formula; symmetry; system; method; volume [Å³ per atom]; expt.
copper(I) tetrathiophosphate; No. 215; -; r²SCAN; 17.2; Cu3PS4 (Pmn21): volume 17.52 Å³/atom (diffraction)
MoVSe2Te2; No. 156; -; SCAN+rVV10; 23.0; -
MgZn2CdTe2Se2; No. 6; -; HSE; 28.4; -
NbTi3C2Si2; No. 25; -; SevenNet-l3i5 (machine-learned potential); 13.6; -
Hf2N2Se; No. 194; (0001) biaxial strain, ε = +0.75%; r²SCAN; 15.1; -
Au2AgSi; R-3m; -; BEEF-vdW; 17.9; -
MgAu2SiSe4; No. 31; -; r²SCAN; 25.1; -
Au2PdZn; No. 123; -; GGA-PBEsol; 15.4; -
NbZn2Ga; No. 123; uniaxial strain ε = -2.25% along [100]; r²SCAN; 14.8; -
Cu3BiSe4; No. 121; -; r²SCAN; 23.4; -
Ag2CdZrTe4; I-42m; -; PET-OMat-S (machine-learned potential); 34.7; -
NbV4W; No. 216; -; MACE-MPA-0 (machine-learned potential); 14.8; -
CdHg5S2Te4; No. 156; -; GGA-PBEsol; 31.2; -
CaIrCoSi2; No. 119; -; optPBE-vdW; 16.2; -
MgPtPdAu; No. 47; -; PET-OMAD-S (machine-learned potential); 15.4; -
InGaSe2I2; No. 8; (010) biaxial strain, ε = +1.5%; LDA; 31.9; -